compound; symmetry; system; observed; method; remark; result
F₃HgTl; R3c, No. 161; -; -; DD-r2SCANH with spin-orbit coupling; -; theoretical electronic band gap 5.21 eV
F₁₃Fe₂Sc₂; P4̄, No. 81; -; -; r2SCAN; -; formation energy from the elements -3.17 eV per atom
AgIn₂Pd₂Tb; P3̄m1, No. 164; -; -; PBE; -; "calculated density 9.64 g/cm3; E_hull (compound itself excluded from the hull) 43 meV atom⁻¹; N(EF) 0.45 per eV per atom"
Al₅CoSc; P4/mmm, No. 123; -; -; r2SCAN; -; "calculated density 3.55 g/cm3; E_hull (compound itself excluded from the hull) -7 meV atom⁻¹; cohesive energy Ec 4.29 eV per atom; N(EF) 0.30 per eV per atom"
BaMnO₂; Cmce, No. 64; -; -; r2SCAN+U; -; net magnetization 0.00 μB per atom
Bi₂PbPd; Cmce, No. 64; -; -; r2SCAN; -; formation energy from the elements -0.13 eV per atom
FeLu₂MnO₆; P2₁/c, No. 14; -; -; r2SCAN+U; the magnetic order is undecided; "maximum local magnetic moment 3.95 μB; magnetization 0.42 T; E(lowest non-FM order) − E(FM) -73 meV per magnetic atom"
AuMn₂; P6/mmm, No. 191; -; AuMn2 (I4/mmm): volume 15.76 Å³/atom (diffraction); PBE; -; cell volume per atom 14.7 A^3/atom
P₂Sc; Pnma, No. 62; -; -; r2SCAN; -; net magnetization 0.00 μB per atom
SrAl2O4; Ama2; -; -; r2SCAN; -; net magnetization 0.00 μB per atom
HfMoTe2S2; P3m1; -; -; PBEsol; -; "calculated density 6.83 g/cm3; N(EF) 0.17 per eV per atom"
K3V(O2)4; I-42m; -; -; r2SCAN; -; high-frequency dielectric constant ε∞ (r2SCAN) 2.80
NSnYb₃; Pm3̄m, No. 221; -; -; r2SCAN; -; cell volume per atom 21.8 A^3/atom
RbLiMoO4; P213; -; -; r2SCAN; -; theoretical smallest direct band-gap energy Eg,dir 5.02 eV
CoS₆Ti₃; P3̄1c, No. 163; -; -; r2SCAN; -; formation energy from the elements -1.41 eV per atom
BCoNi; Fmmm, No. 69; -; -; r2SCAN; -; net magnetization 0.00 μB per atom
CdO₅SbTl₃; P1̄, No. 2; -; -; r2SCAN+rVV10; -; "calculated density 8.32 g/cm3; E_hull (compound itself excluded from the hull) 15 meV atom⁻¹; cohesive energy Ec 3.75 eV per atom"
GaPt₂Zr₃; Fd3̄m, No. 227; -; -; r2SCAN; the magnetic order is undecided; net magnetization 0.22 μB per atom
CsLuHf2O6; P-1; -; -; HSE06; -; theoretical electronic band gap 6.36 eV
beta-magnesium arsenide; P3̄m1, No. 164; -; Mg3As2 (D5_3, Ia-3): density 3.165 g/cm³; r2SCAN; -; "calculated density 3.49 g/cm3; cohesive energy Ec 2.94 eV per atom"
SrIBr (strontium bromide iodide); Pnma, No. 62; -; -; r2SCAN; -; net magnetization 0.00 μB per atom
Hf6Ni8Be15; Fm-3m; -; -; r2SCAN; -; "calculated density 8.54 g/cm3; E_hull (compound itself excluded from the hull) -11 meV atom⁻¹; cohesive energy Ec 4.99 eV per atom; N(EF) 0.54 per eV per atom"
MoO₇P₂; C2, No. 5; element: Li; -; r2SCAN+U; -; "avg. E_bind of interstitial Li 3.67 eV per atom; average lithium insertion voltage 3.67 V; volumetric strain ΔV/V0 due to filling with Li 3.1 %; number of Li atoms inserted per formula unit 1; decomposition energy after filling with lithium (negative if stable) 9 meV atom⁻¹"
Ba₂HfO₆U; Fm3̄m, No. 225; -; -; r2SCAN; -; formation energy from the elements -3.51 eV per atom